Q: What does DFT (r2SCAN) give for VAg5Zn4 (P4/mmm)?
A: The magnetic moment is 0.21 μB/atom.

Q: What does r2SCAN+rVV10 give for C8H18N2Se4 (C2/m)?
A: The electron effective mass is 1.44 m_e.

Q: What does DFT (r2SCAN) give for RbNa2Tl3I6 (C2/m)?
A: The volume is 41.5 Å³/atom.

Task: estimate the PET-OMat-S (machine-learned potential) result for GdRhGa (P-62m).
Answer: volume 19.6 Å³/atom

Q: What does HSE12 give for Cs2Cd2PBi (P4mm) (on the lattice of Cs2Cd2AsBi) (remark: doubtful)?
A: The theoretical band gap is 0.55 eV.

Task: estimate the OFR2 result for ScNi4Co (F-43m).
Answer: volume 12.1 Å³/atom

Task: estimate the DFT (PBEsol) result for Sc4Mn4PbSi3 (I4mm) (spins alternating (101) planes).
Answer: theoretical band gap 0.00 eV

Task: estimate the HISS result for C38H52N2S2 (P-1).
Answer: theoretical smallest direct gap 2.763 eV

Task: estimate the DFT (r2SCAN) result for Sc4FeAl3 (P4/mmm) (+2.4% biaxial strain in the (001) plane).
Answer: lattice constant a 3.316 Å, lattice constant c 13.43 Å, density 3.561 g/cm³, mean distance to the nearest neighbour 2.862 Å, shortest distance from Al to its first shell of neighbours 2.913 Å and longest distance from Al to its first shell of neighbours 3.544 Å

Q: What does r2SCAN+D3(BJ) give for C20H16Br2 (P-1) (-1.5% (001) biaxial strain)?
A: The volume is 10.0 Å³/atom.
In experiments on unstrained C20H16Br2 (P-1), the volume is 10.60 Å³/atom (133 K, diffraction).

Q: What does DFT (PBEsol) give for Nb3Ru4Al (R-3m)?
A: The density is 9.891 g/cm³, the mean distance to the nearest neighbour is 2.653 Å, the lattice constant a is 4.364 Å, the lattice constant c is 21.68 Å and the mean distance from the Al site to its 14 nearest neighbours is 2.841 Å.

Q: What does DFT (r2SCAN) give for Hg4ZnSeTe4 (R3m) (-1% uniaxial strain parallel to [0001])?
A: The energy relative to the unstrained cell is 0.589 meV/atom and the uniaxial stress, positive in tension is -0.559 GPa.

Task: estimate the DFT (r2SCAN) result for Sr2CoNbO6 (Fm-3m) (remark: doubtful).
Answer: electron effective mass 0.50 m_e

Task: estimate the PET-OMat-S (machine-learned potential) result for Pb3CdSSe3 (P4mm).
Answer: lowest optical phonon at the zone centre (negative if imaginary) -40.65 cm⁻¹

Q: What does hybrid DFT (HSE06) give for CrPt2Cd (P4/mmm)?
A: The density of states within about 0.4 eV of the Fermi level is 0.510 states/eV per atom and the largest spin moment on one atom is 3.376 μB.

Task: estimate the rMS-RPBEl result for Cs2Sr2PAs (P4mm) (-2.25% (001) biaxial strain).
Answer: energy relative to the unstrained cell 4.515 meV/atom and mean in-plane stress, positive in tension -0.746 GPa